{"formula": "Hf2ZrSnS8", "sg": "No. 121", "xc": "r²SCAN", "mean electron effective mass [m_e]": 0.60}
{"formula": "alpha-quartz silica", "xc": "non-SCC DFTB (tight binding)", "volume [Å³/atom]": 12.3, "experimental value": "volume = 12.55 Å³/atom (diffraction)"}
{"formula": "Ba2CuMn2As4", "sg": "No. 72", "xc": "PBE", "net magnetic moment [μB/atom]": 0.00}
{"formula": "LuLaPCl", "sg": "No. 160", "xc": "PBE", "density of states within about 0.2 eV of the Fermi level [states/eV per atom]": 0.359, "mean Fermi velocity [10⁵ m/s]": 5.265}
{"formula": "CsCl-type VMn", "case": "+5.4% [001]/[110] shear strain", "xc": "PBEsol", "mean Fermi velocity [10⁵ m/s]": 4.998, "energy relative to the unstrained cell [meV/atom]": 10.59, "shear stress [GPa]": 5.313}
{"formula": "MoGeO4", "sg": "I-4m2", "xc": "LDA", "volume [Å³/atom]": 11.5}
{"formula": "ScIn2YN4", "sg": "No. 156", "case": "+1.5% equibiaxial strain in (11-20)", "xc": "HSE06", "calculated smallest direct gap [eV]": 1.742}
{"formula": "BiSbTe3", "case": "2D form, biaxial in-plane strain ε = +1.6%", "xc": "PBEsol+D3(BJ)", "ionization energy [eV]": 5.08}